First-principles data

Crystal; Space group; System; experimental value; Method; Result
C₄H₁₂Br₆O₄Ta₂; P1̄, No. 2; 0.5 GPa; C4H12Br6O4Ta2 (P-1): a = 6.51, b = 7.174, c = 9.206 Å (100 K, X-ray diffraction, on the paper's own axes); r²SCAN+D3(BJ); "a-axis lattice constant 6.363 Å; length of lattice vector b 7.149 Å; unit-cell edge length c 9.187 Å; calculated density 4.061 g/cc; mean nearest-neighbour distance 1.493 Å; shortest O–X distance (X in the first shell) 1.405 Å"
LaMn2Si2N; Cmmm; -0.5% uniaxial strain along [100]; -; DFT-PBEsol; "a-axis lattice constant 5.555 Å; length of lattice vector b 5.596 Å; unit-cell edge length c 5.331 Å; calculated density 6.392 g/cc; mean nearest-neighbour distance 2.239 Å; shortest N–X distance (X in the first shell) 1.971 Å"
AuMnSe₄; P2/m, No. 10; parallel (FM) spin order; -; DFT-PBEsol; "a-axis lattice constant 4.896 Å; length of lattice vector b 3.622 Å; unit-cell edge length c 7.020 Å; calculated density 7.576 g/cc; mean nearest-neighbour distance 2.431 Å"
Ta₂Si; I4/mcm, No. 140; ε_[110] = +2.4%, uniaxial; "unstrained Ta2Si (CuAl2 type, I4/mcm): a = 6.157, c = 5.04 Å; unstrained Ta2Si (I4/mcm): density 13.554 g/cm³ (X-ray)"; DFT-r2SCAN; "a-axis lattice constant 6.229 Å; unit-cell edge length c 5.012 Å; calculated density 13.33 g/cc; mean nearest-neighbour distance 2.599 Å; shortest Si–X distance (X in the first shell) 2.506 Å; largest Si–ligand distance in the first coordination shell 2.666 Å"
AlAsO₄; C222₁, No. 20; -; AlAsO4 (alarsite, P3121): density 3.32 g/cm³; DFT-HSE06; "a-axis lattice constant 7.312 Å; length of lattice vector b 7.322 Å; unit-cell edge length c 7.266 Å; calculated density 2.833 g/cc; mean nearest-neighbour distance 1.686 Å; shortest O–X distance (X in the first shell) 1.674 Å"
NiSrSO₆; P312, No. 149; under biaxial strain of +0.5% in the (0001) plane; -; DFT-HSE06; "a-axis lattice constant 4.700 Å; unit-cell edge length c 5.357 Å; calculated density 4.445 g/cc; mean nearest-neighbour distance 1.765 Å; shortest Ni–X distance (X in the first shell) 1.854 Å; largest Ni–ligand distance in the first coordination shell 1.854 Å"
Ni₅Ru; Amm2, No. 38; under biaxial strain of +1.2% in the (010) plane; -; DFT-PBEsol; "a-axis lattice constant 4.108 Å; length of lattice vector b 2.476 Å; unit-cell edge length c 13.14 Å; calculated density 9.805 g/cc; mean nearest-neighbour distance 2.473 Å; shortest Ni–X distance (X in the first shell) 2.466 Å"
MgZrPd; P-62m; -; -; DFT-PBEsol; "a-axis lattice constant 7.390 Å; unit-cell edge length c 3.524 Å; calculated density 6.633 g/cc; mean nearest-neighbour distance 2.722 Å"
Bi₂In; P6/mmm, No. 191; ε_[11̄00] = -0.8%, uniaxial; -; DFT-r2SCAN; "a-axis lattice constant 5.698 Å; unit-cell edge length c 3.318 Å; calculated density 9.412 g/cc; mean nearest-neighbour distance 3.304 Å; shortest Bi–X distance (X in the first shell) 3.298 Å; largest Bi–ligand distance in the first coordination shell 3.712 Å"
NaBaLaBr6; P3; -1% biaxial strain in the (0001) plane; -; DFT-HSE06; "a-axis lattice constant 8.100 Å; unit-cell edge length c 4.850 Å; calculated density 4.691 g/cc; mean nearest-neighbour distance 3.093 Å; shortest La–X distance (X in the first shell) 3.086 Å; largest La–ligand distance in the first coordination shell 3.207 Å"
Pd₅Co; P6̄m2, No. 187; under biaxial strain of +1.6% in the (0001) plane; -; DFT-PBEsol; "a-axis lattice constant 2.756 Å; unit-cell edge length c 13.02 Å; calculated density 11.46 g/cc; mean nearest-neighbour distance 2.652 Å; shortest Co–X distance (X in the first shell) 2.548 Å; largest Co–ligand distance in the first coordination shell 2.756 Å"
Mn₂Cl₂BrI; R3m, No. 160; ε_[0001] = +0.5%, uniaxial; -; r²SCAN+rVV10; "a-axis lattice constant 3.847 Å; unit-cell edge length c 37.00 Å; calculated density 4.073 g/cc; mean nearest-neighbour distance 2.639 Å; shortest I–X distance (X in the first shell) 2.852 Å; largest I–ligand distance in the first coordination shell 2.852 Å"
Mo₂W₂S₂Te₅Se; Cm, No. 8; under biaxial strain of +1.5% in the (001) plane; -; HSE06+D3; "a-axis lattice constant 11.80 Å; length of lattice vector b 6.834 Å; unit-cell edge length c 8.126 Å; calculated density 7.897 g/cc; mean nearest-neighbour distance 2.540 Å; shortest W–X distance (X in the first shell) 2.411 Å"
CdTa₂Br₆; C2/m, No. 12; -; -; r²SCAN+D3(BJ); "a-axis lattice constant 14.95 Å; length of lattice vector b 3.576 Å; unit-cell edge length c 9.021 Å; calculated density 6.931 g/cc; mean nearest-neighbour distance 2.677 Å; interaxial angle β in the conventional cell 108.7 degrees"
Ni₃PtCo₄; C2/m, No. 12; under biaxial strain of -1.5% in the (100) plane; -; DFT-PBEsol; "a-axis lattice constant 17.00 Å; length of lattice vector b 2.499 Å; unit-cell edge length c 4.239 Å; calculated density 11.56 g/cc; mean nearest-neighbour distance 2.438 Å; shortest Pt–X distance (X in the first shell) 2.460 Å"
Co₂Y₄Mg₃; P2/m, No. 10; -; -; DFT-r2SCAN; "a-axis lattice constant 7.530 Å; length of lattice vector b 3.690 Å; unit-cell edge length c 8.245 Å; calculated density 4.215 g/cc; mean nearest-neighbour distance 2.763 Å; interaxial angle β in the conventional cell 110.0 degrees"
Pt2Ni9Ge; P4/mmm; -; -; DFT-r2SCAN; "a-axis lattice constant 3.609 Å; unit-cell edge length c 10.70 Å; calculated density 11.81 g/cc; mean nearest-neighbour distance 2.516 Å"
Zn₂CdMgO₄; R3m, No. 160; ε_[0001] = -1%, uniaxial; -; DFT-r2SCAN; "a-axis lattice constant 3.301 Å; unit-cell edge length c 32.61 Å; calculated density 5.365 g/cc; mean nearest-neighbour distance 1.982 Å; shortest Mg–X distance (X in the first shell) 1.954 Å; largest Mg–ligand distance in the first coordination shell 1.992 Å"
AlBa₃O₄F; I4/mcm, No. 140; -; -; DFT-HSE06; "a-axis lattice constant 7.217 Å; unit-cell edge length c 11.52 Å; calculated density 5.779 g/cc; mean nearest-neighbour distance 2.198 Å"
Bi₅PbHg₂; Cm, No. 8; under biaxial strain of +1.6% in the (010) plane; -; DFT-PBEsol; "a-axis lattice constant 9.867 Å; length of lattice vector b 8.687 Å; unit-cell edge length c 7.017 Å; calculated density 11.65 g/cc; mean nearest-neighbour distance 3.124 Å; shortest Hg–X distance (X in the first shell) 3.050 Å"
Al₂GaB₂Sb₅; R3m, No. 160; R3m ordering, 40% unlike pairs; -; DFT-r2SCAN; "a-axis lattice constant 4.103 Å; unit-cell edge length c 51.04 Å; calculated density 5.050 g/cc; mean nearest-neighbour distance 2.454 Å"
CaF₂; P4₂/mnm, No. 136; -; CaF2 (cubic, Fm-3m): density 3.18 g/cm³ (293 K); DFT-PBEsol; "a-axis lattice constant 5.158 Å; unit-cell edge length c 3.547 Å; calculated density 2.747 g/cc; mean nearest-neighbour distance 2.244 Å"
InYAl2N4; P3m1; -1.5% biaxial strain in the (0001) plane; -; DFT-PBEsol; "a-axis lattice constant 3.320 Å; unit-cell edge length c 11.06 Å; calculated density 4.936 g/cc; mean nearest-neighbour distance 1.979 Å; shortest Y–X distance (X in the first shell) 2.129 Å; largest Y–ligand distance in the first coordination shell 2.269 Å"
Al₂B₄SbPAs₄; Cm, No. 8; -; -; DFT-HSE06; "a-axis lattice constant 6.297 Å; length of lattice vector b 10.86 Å; unit-cell edge length c 6.293 Å; calculated density 4.542 g/cc; mean nearest-neighbour distance 2.121 Å; interaxial angle β in the conventional cell 110.9 degrees"
Pd₆Sc₃Lu₂Y; Immm, No. 71; ε_[001] = -1%, uniaxial; -; DFT-r2SCAN; "a-axis lattice constant 4.793 Å; length of lattice vector b 6.754 Å; unit-cell edge length c 14.18 Å; calculated density 8.771 g/cc; mean nearest-neighbour distance 2.876 Å; shortest Y–X distance (X in the first shell) 2.951 Å"
SnCo₂Fe; P4/mmm, No. 123; under biaxial strain of -0.8% in the (001) plane; -; DFT-PBEsol; "a-axis lattice constant 4.026 Å; unit-cell edge length c 3.165 Å; calculated density 9.466 g/cc; mean nearest-neighbour distance 2.560 Å; shortest Fe–X distance (X in the first shell) 2.560 Å; largest Fe–ligand distance in the first coordination shell 3.165 Å"
AlCo₄Ti₃; P4/mmm, No. 123; -; -; DFT-r2SCAN; "a-axis lattice constant 4.176 Å; unit-cell edge length c 5.897 Å; calculated density 6.563 g/cc; mean nearest-neighbour distance 2.551 Å"
Al₂CuNiCo; P3m1, No. 156; 9 GPa; -; DFT-r2SCAN; "a-axis lattice constant 3.853 Å; unit-cell edge length c 4.773 Å; calculated density 6.362 g/cc; mean nearest-neighbour distance 2.334 Å; shortest Cu–X distance (X in the first shell) 2.367 Å; largest Cu–ligand distance in the first coordination shell 2.739 Å"
Zr₃Se₂Te₄; P3̄m1, No. 164; -; -; r²SCAN+D3(BJ); "a-axis lattice constant 3.908 Å; unit-cell edge length c 19.72 Å; calculated density 6.000 g/cc; mean nearest-neighbour distance 2.831 Å; shortest Se–X distance (X in the first shell) 2.717 Å; largest Se–ligand distance in the first coordination shell 2.717 Å"
SbS₂; C2/m, No. 12; under biaxial strain of +1.5% in the (001) plane; -; r²SCAN+D3(BJ); "a-axis lattice constant 15.50 Å; length of lattice vector b 3.961 Å; unit-cell edge length c 11.50 Å; calculated density 4.285 g/cc; mean nearest-neighbour distance 2.332 Å; shortest S–X distance (X in the first shell) 2.060 Å"
rhombohedral AgBiSe2; R-3m; at 6 GPa; "AgBiSe2 (P-3m1) at ambient pressure: density 7.95 g/cm³ (300 K, X-ray density); AgBiSe2 (R-3m) at ambient pressure: a = 4.165, c = 19.793 Å (diffraction)"; DFT-HSE06; "a-axis lattice constant 4.080 Å; unit-cell edge length c 19.02 Å; calculated density 8.624 g/cc; mean nearest-neighbour distance 2.815 Å; shortest Ag–X distance (X in the first shell) 2.790 Å; largest Ag–ligand distance in the first coordination shell 2.790 Å"
AgLuO₂; P6₃/mmc, No. 194; -; -; DFT-HSE06; "a-axis lattice constant 3.435 Å; unit-cell edge length c 12.45 Å; calculated density 8.215 g/cc; mean nearest-neighbour distance 2.110 Å"